Simulation summary

| Crystal | Symmetry | System | Functional | Remark | Result | measured |
|---|---|---|---|---|---|---|
| spinel-type C<sub>4</sub>K<sub>2</sub>N<sub>4</sub>Zn | - | - | BLYP | - | isotropic shear modulus 5.00 GPa; isotropic Young's modulus 13.5 GPa; isotropic Poisson's ratio 0.352; elastic constant C11 23.4 GPa; elastic constant C12 11.1 GPa; elastic constant C13 11.1 GPa | - |
| rhombohedral TiF3 | R-3c | - | PET-OMat (a learned potential that was trained on PBE), at its own relaxed structure and not DFT's | in space group Pm-3m | volume 15.4 Å³ per atom | volume = 14.53 Å³/atom (diffraction) |
| γ'-Bi<sub>2</sub>MoO<sub>6</sub> | - | - | revPBE | it relaxed far from the starting structure | volume 19.4 Å³ per atom | Bi2MoO6 (Pca21): volume = 13.62 Å³/atom (diffraction) |
| L12 Rh<sub>3</sub>Ta | - | - | PBE+D3 | - | magnetic moment 0.00 μB per atom | - |
| K3Ta2AsS11 | Cc | - | PBE+D3 | - | lattice constant a 14.287 Å; lattice constant b 12.328 Å; lattice constant c 9.377 Å; cell angle β 100.03 degrees | - |
| zircon-type HoO<sub>4</sub>P | - | - | PBE | - | bulk modulus 138 GPa | bulk modulus = 152 GPa (zircon, single crystal, 300 K, high-pressure single-crystal XRD) |
| spinel CoCr<sub>2</sub>O<sub>4</sub> | - | - | r²SCAN0 | - | calculated least direct gap 5.33 eV | band gap = 2.5 eV (single crystal, 10 K, optical conductivity onset from reflectivity) |
| Cl<sub>3</sub>Sc | R-3 | - | HSE06+D3 | - | formation energy -2.42 eV per atom | formation enthalpy = -220.8 kcal/mol (298 K) |
| B2 AuSc | - | - | RPBE | - | volume 20.3 Å³ per atom | volume = 19.14 Å³/atom (diffraction) |
| samarium scandium oxide SmScO3 | Pnma | structure from r2SCAN relaxation | DD-r²SCANH | 4f levels left out | calculated band gap 7.13 eV | SmScO3 (Pnma): band gap = 5.55 eV (film, ellipsometry) |
| cubic AgBiCl<sub>6</sub>Cs<sub>2</sub> | - | - | revTPSS | - | formation energy -1.37 eV per atom | - |
| lacunar spinel AlS<sub>8</sub>V<sub>4</sub> | F-43m | - | rev-vdW-DF2 | - | lattice constant a 9.601 Å | a = 9.656 Å (X-ray powder diffraction) |
| α-Bi<sub>2</sub>O<sub>3</sub> | - | - | r²SCANh | - | Debye temperature 234 K | Debye temperature = 316 K (α) |
| orthorhombic I | Cmce | on the r2SCAN+rVV10 structure | r²SCAN+rVV10 with independent particles and HSE06's gap, where absorption reaches 1 per μm | by direct transitions alone, 0.44 eV above the indirect gap | calculated optical gap 2.11 eV | band gap = 1.35 eV (electrical and photoconductivity measurements) |
| CoLi<sub>3</sub>MnNiO<sub>6</sub> | C2 | - | vdW-DF-cx | - | formation energy -1.69 eV per atom | - |
| B<sub>5</sub>CdK<sub>3</sub>O<sub>10</sub> | P2<sub>1</sub>/c | - | revPBE+D3 | - | volume 14.1 Å³ per atom | volume = 13.75 Å³/atom (296 K, diffraction) |
| red bronze KMo<sub>3</sub>O<sub>9</sub> | C2/m | - | LDA | - | lattice constant a 13.888 Å; lattice constant b 7.622 Å; lattice constant c 6.281 Å; cell angle β 92.33 degrees | - |
| alpha-BeBr<sub>2</sub> | - | - | r2SCAN | - | lattice constant a 5.764 Å; lattice constant b 10.749 Å | a = 5.569, b = 10.405, c = 5.543 Å (diffraction, on the paper's own axes) |
| beta-GaLiO<sub>2</sub> | - | - | vdW-DF-cx | - | formation energy -2.09 eV per atom | - |
| O<sub>2</sub>U | Fm-3m | - | optB86b-vdW | - | formation energy -3.45 eV per atom | formation enthalpy = -1085 kJ/mol, or -3.748 eV/atom (298 K) |
| galaxite (Al<sub>2</sub>MnO<sub>4</sub>) | - | - | LDA | in its own antiferromagnetic order | magnetic moment 0.00 μB per atom | - |
| CeTe<sub>3</sub> | Cmcm | - | rev-vdW-DF2 | - | lattice constant a 4.404 Å; lattice constant b 25.477 Å; lattice constant c 4.410 Å | b = 26.02 Å (single crystal, X-ray diffraction, on the paper's own axes) |
| AgI<sub>3</sub>O<sub>9</sub>Pd | P-1 | using the r²SCAN-relaxed structure | G0W0 from r²SCAN | - | calculated least direct gap 3.55 eV | - |
| scheelite GeO<sub>4</sub>Zr | - | - | MS2 | - | isotropic shear modulus 91.9 GPa; isotropic Young's modulus 243 GPa; isotropic Poisson's ratio 0.322; elastic constant C11 416 GPa; elastic constant C12 182 GPa; elastic constant C13 142 GPa | - |
| AsCeRh | Pnma | - | RPBE | - | spin moment of Ce 0.00 μB | - |
| GdAgGe | P-62m | - | HSE06 | - | formation energy -0.69 eV per atom | - |
| Ni<sub>2</sub>SnTi | Fm-3m | - | LDA | - | volume 13.3 Å³ per atom | volume = 14.11 Å³/atom (diffraction) |
| lorandite (AsS<sub>2</sub>Tl) | - | at the r2SCAN+rVV10 geometry | CAM-B3LYP | - | calculated band gap 4.77 eV | band gap = 1.8 eV (lorandite) |
| In | I4/mmm | - | r²SCAN+D3 | in the listed cell's axes, as a mean over any domains of the calculated Fm-3m structure; from a calculation that gave no moduli | elastic constant C11 51.7 GPa; elastic constant C12 39.5 GPa; elastic constant C13 46.5 GPa; elastic constant C33 44.7 GPa; elastic constant C44 6.1 GPa; elastic constant C66 -0.9 GPa | C11 = 44.5 GPa (single crystal, 293 K), C12 = 39.5 GPa (single crystal, 293 K), C13 = 40.5 GPa (single crystal, 293 K), C33 = 44.4 GPa (single crystal, 293 K), C44 = 6.51 GPa (tetragonal, single crystal), C66 = 12.2 GPa (tetragonal, single crystal, 300 K, adiabatic) |
| CsIO<sub>3</sub> | R3m | - | PBEsol | - | formation energy -1.01 eV per atom | CsIO3 (phase not stated): formation enthalpy = -526.3 kJ/mol, or -1.091 eV/atom (298 K) |
| δ-MoN | P6<sub>3</sub>mc | - | OFR2 | - | elastic constant C33 750 GPa; elastic constant C44 269 GPa; elastic constant C66 173 GPa | - |
| Ge<sub>3</sub>Sc<sub>5</sub> | P6<sub>3</sub>/mcm | - | HSEsol | - | lattice constant a 7.868 Å; lattice constant c 5.837 Å | a = 7.94, c = 5.88 Å (hexagonal) |